Crystal & Symmetry & lab value & Method & Remark & Result \\
\hline
perovskite praseodymium scandate & - & band gap 4.74 eV & HSEsol & 4f levels left out & calculated band-gap energy 6.10 eV \\
sellaite (magnesium fluoride) & - & highest zone-centre phonon 511.2 cm⁻¹ (rutile, single crystal, 300 K, Raman spectroscopy) & revPBE & without LO-TO splitting & highest-frequency Γ mode without LO–TO splitting 471 cm⁻¹ \\
EuIrGe$_{3}$ & I4mm & bulk modulus 101.4 GPa (powder, synchrotron XRD in neon) & PET-OMat, Reuss's bound at 300 K, on a structure that the potential relaxed and DFT didn't & - & bulk modulus K 82 GPa \\
Mn5Si3-type Zr5Si3 & P63/mcm & formation enthalpy -138 kcal/mol (298 K) & r2SCAN+rVV10 & - & formation energy from the elements -0.88 eV/atom \\
FeB-type YNi & - & volume 20.34 Å³/atom (diffraction) & revPBE & - & atomic volume 20.8 Å³/atom \\
AlV$_{4}$S$_{8}$ & F$\bar{4}$3m & - & vdW-DF3-opt2 & - & formation energy from the elements -1.10 eV/atom \\
Cr3Si & Pm-3n & volume 11.81 Å³/atom (diffraction) & DFT-r2SCAN & - & atomic volume 11.4 Å³/atom \\
EuBiW$_{2}$O$_{9}$ & Pnma & - & DFT-PBEsol & - & total magnetic moment per atom 0.46 μ_B/atom \\